First-principles data

Calculations on the 2H-GeSi (10-10) surface (16.9 Å film with H-terminated surfaces) with r2SCAN meta-GGA yield a film thickness t between the outermost non-hydrogen atom centers of 14.57 Å and a closest contact distance among atoms other than hydrogen of 2.386 Å.

Calculations on the P_O defect (site 5 of 6) in K2NbO6Ta [Pm, no. 6] (with 16.7% phosphorus) with DFT-LDA (remark: doubtful: the moment doesn't fit the electron count, so bands are partly filled on this k-mesh) yield a calculated energy gap between occupied and unoccupied states of 0.000 eV.

With vdW-DF-cx, we obtain for the hcp Ni (10-10) surface [P63/mmc, no. 194] (10.6 Å thick film) a magnetic moment of 0.66 μB/atom.

With PBE+D3(BJ), we obtain for Sr6N2BiSb [Fm-3m] a mh* (harmonic average over directions) of 0.172 m0.

With HSE06@PBE, we obtain for a sheet of InGaSe2 a calculated Eg of 2.15 eV.

With DFT (PBEsol), we obtain for the neutral Se_Cu defect in CuSe2 [Pa-3, no. 205] (Se-rich limit, 24-atom supercell) a formation energy of 0.89 eV.

Calculations on a sheet of Sb2Te3 [R-3m] (3 layers) with HSE06 hybrid DFT yield an electron affinity of 4.33 eV.

With optB88-vdW, we obtain for the CuNi (11-20) surface [P-6m2, no. 187] (6.2 Å thick film) a density of states within about 0.2 eV of the Fermi energy of 1.025 states/eV per atom.

With DFT (PBE), we obtain for the (100) surface of LaFeSi [P4/nmm] (6.1 Å film) (remark: doubtful) an electron work function of 2.36 eV. In the lab, LaFeSi (P4/nmm) shows a work function of 3.2 eV (powder).

With HSE06+D3(BJ), we obtain for the neutral Zr_Hf defect (next to 5 S and 1 Se) in Hf3S5Se3Zr [Cm, no. 8] (supercell size: 24 atoms) a calculated maximum gap around the Fermi energy of 1.086 eV and a calculated energy gap between occupied and unoccupied states of 1.086 eV.

Calculations on FePS3 [C2/m, no. 12] with DFT (PBE) yield a magnetic moment of 0.77 μB/atom.

With PBE+D3(BJ), we obtain for the orthorhombic BF4Na (001) surface (6.9 Å thick film) an electron affinity of 1.38 eV.

With DFT (PBEsol), we obtain for a (110)-cut slab of AlCo (approximately 8 Å thick, with Pt on the outermost Al sites) a mean distance to the closest neighbouring atom of 2.454 Å, a distance between the outermost atomic planes of 6.228 Å and a substituent–host nearest-neighbor distance in the film of 2.452 Å.

Calculations on CdO6Sn3Zn2 [Cm, no. 8] with DFT (PBE) yield a volume per atom of 17.9 Å³/atom.

With DFT (PBE), we obtain for the (111) surface of fluorite-type SrCl2 [Fm-3m] (8.0 Å film) a γ_surf of 0.20 J/m2.

With DFT (PBE), we obtain for the FeMoNiPt (110) surface [P4mm, no. 99] (5.7 Å thick film) a calculated Eg of 0.00 eV.

With HSE06 hybrid DFT, we obtain for O2Ti [P3121, no. 152] a calculated Eg of 4.87 eV. Experimentally, O2Ti (phase not stated) has a band gap of 3.2 eV (bulk).

Calculations on a neutral Mg-on-Mn antisite (site 2 of 2) in MgMn4O8 [R-3m] (26-atom cell) with vdW-DF-C09 yield a M_tot per cell of 19 μ_B and a maximum site-projected spin moment of 2.667 μ_B.

Calculations on the neutral Ge_Mg defect (site 1 of 2) in GeMg2O6Ti [R3, no. 146] (40-atom cell, chemical potentials of the pure elements) with optB86b-vdW (remark: doubtful: it includes the strain energy of another functional's geometry) yield a formation energy of 4.79 eV.

Calculations on the Bi_S defect (site 7 of 7) in S7SeW4 [P3m1, no. 156] (sublattice concentration 1/21) with PET-OMat-S+D3(BJ) (machine-learned potential) yield an energy of substitution of 2.52 eV.

With MACE-MPA-0 (machine-learned potential), we obtain for a neutral Zr vacancy in ZrP [Fm-3m] (32-atom cell, P-rich) a formation energy of -0.18 eV.

With r2SCAN meta-GGA, we obtain for Zn4Hg4S4TeSe3 [P3m1] (remark: doubtful: it includes the strain energy of another functional's geometry) a ZnHgSSe–ZnHgSTe mixing energy (P3m1 endmembers as reference) of 1.482 meV per atom.

With DFT (PBEsol), we obtain for the CoFe (11-20) surface [P-6m2, no. 187] (3.6 Å thick film) (remark: doubtful) a maximum site-projected spin moment of 2.846 μ_B.

Calculations on the neutral V_N defect (site 5 of 6) in GaIn2N3 [P3m1, no. 156] (supercell size: 36 atoms) with DFT (PBEsol) yield an average outward breathing displacement of the defect's nearest neighbours of -0.090 Å and a largest displacement of a host atom of 0.135 Å.

Calculations on tetragonal BaNi2As2 [I4/mmm] with DFT (PBE) yield a density of states within about 0.2 eV of the Fermi energy of 0.777 states/eV per atom.

Calculations on a neutral Sb vacancy in pyrargyrite (Ag3SbS3) [R3c] (28-atom cell, from the pure elements) with DFT (PBE) yield a formation energy of 2.94 eV.

Calculations on the P_O defect (next to 2 Zr) in O6Pb2TiZr [Pmm2, no. 25] (with 8.33% phosphorus) with MS2 yield a maximum site-projected spin moment of 0.291 μ_B.

With DFT (PBEsol), we obtain for Cd3MgSe2Te2 [P3m1, no. 156] an effective mass of electrons of 0.06 m0.

Calculations on CuAu-ordered AlGaN2 with DFT (PBE) yield a calculated Eg of 2.85 eV.

Calculations on marcasite-type P2Ru [Pnnm, no. 58] with CHGNet 0.3.0 (machine-learned potential) yield a volume per atom of 15.0 Å³/atom. When it is measured, the volume is 14.42 Å³/atom (diffraction).

Calculations on the neutral V_Pd defect in HfPdSi [Pnma, no. 62] (24-atom cell, chemical potentials of the pure elements) with DFT (PBEsol) (remark: doubtful: it includes the strain energy of another functional's geometry) yield a formation energy of 3.08 eV.

Calculations on Al3GaN4 [Pm-3m] with PBE0 yield a calculated maximum gap around the Fermi energy of 4.040 eV and a calculated energy gap between occupied and unoccupied states of 4.040 eV. When Al0.75Ga0.25N (alloy, wurtzite, P63mc) is measured, the band gap is 5.25 eV (film, 300 K, deep-UV photoluminescence).